{"formula": "O3PbTi", "sg": "#38", "case": "(001) in-plane biaxial strain of +1.5%", "xc": "SevenNet-l3i5 (machine-learned potential)", "E_strain [meV/atom]": 4.907, "average in-plane stress (tensile positive) [GPa]": 3.926}
{"formula": "rhombohedral Sb", "case": "(0001) in-plane biaxial strain of -2%", "xc": "PBE", "remark": "without LO-TO splitting", "maximum zone-center phonon frequency (no LO-TO splitting) [cm⁻¹]": 146, "observed": "unstrained Sb (rhombohedral beta-phase (grey arsenic type), R-3m): highest zone-centre phonon 149.2 cm⁻¹ (Raman spectroscopy)"}
{"formula": "Al3O6Sc", "sg": "#8", "xc": "MACE-MPA-0+D3(BJ) (machine-learned potential)", "remark": "without LO-TO splitting", "maximum zone-center phonon frequency (no LO-TO splitting) [cm⁻¹]": 908}
{"formula": "ordered Ge0.5Si2.5N4", "sg": "#6", "case": "(100) in-plane biaxial strain of -3.6%", "xc": "PBEsol", "E_strain [meV/atom]": 41.52, "average in-plane stress (tensile positive) [GPa]": -17.73}